1. Al2BP3 in No. 119, +2.25% shear strain between [001] and [110]: DFT-PBEsol lowest optical-branch frequency at the BZ center (negative for an imaginary mode) 117.7 cm^-1, lattice thermal conductivity (κ_xx + κ_yy + κ_zz)/3 at 300 K 42.70 W m-1 K-1, 300 K lattice thermal conductivity (LTC) transverse to the c axis 46.42 W m-1 K-1, orientation-averaged phonon thermal conductivity at 300 K for isotopically pure material 43.02 W m-1 K-1
2. TiS2 in No. 205: TM computed bandgap energy 0.00 eV [measured: TiS2 (P-3m1): band gap 0.2 eV (approximate, degenerate semiconductor)]
3. inverse Heusler Mn2FeAl, on the lattice of Mn2FeGa: DFT-r2SCAN (remark: doubtful) lowest optical-branch frequency at the BZ center (negative for an imaginary mode) 189.2 cm^-1
4. Hf4GeC3 in Pm-3m: MGGAC near-Fermi-level density of states (DOS, window half-width ≈ 0.4 eV) 0.128 states/eV per atom
5. MnCu4In in No. 216: DFT-PBEsol volume 13.4 A^3/atom
6. In3Al3Sb2As4 in No. 156, at 1 GPa: DFT-HSE06 (remark: without LO-TO splitting) maximum zone-center phonon frequency (no LO-TO splitting) 378 cm^-1
7. Sc2Se2Te in Immm: DFT (LDA) computed lowest direct band-gap energy E_dir 0.994 eV
8. vacancy-ordered double perovskite Cs2ZrBr6: DFT (LDA) volume 32.0 A^3/atom
9. orthorhombic CuGeO3, -0.5% biaxial strain in the (001) plane: MACE-MPA-0+D3(BJ) (machine-learned potential) (remark: not the ground state) volume 12.0 A^3/atom [measured: unstrained CuGeO3 (Pmma): volume 11.98 Å³/atom (diffraction)]
10. NiY2GeO6 in R-3: RS-DDH largest local spin magnetic moment μ_spin 1.724 Bohr magnetons
11. K5H4F in R-3m: DFT-PBEsol lowest optical-branch frequency at the BZ center (negative for an imaginary mode) 50.51 cm^-1, average electronic part of the relative permittivity 2.664, n_avg (long-wavelength limit, mean over directions) 1.632, birefringence (n_e − n_o) -0.013
12. Sc5Co4Ni in No. 123, +1.6% uniaxial strain along [100]: SevenNet-l3i5 (machine-learned potential) volume 15.4 A^3/atom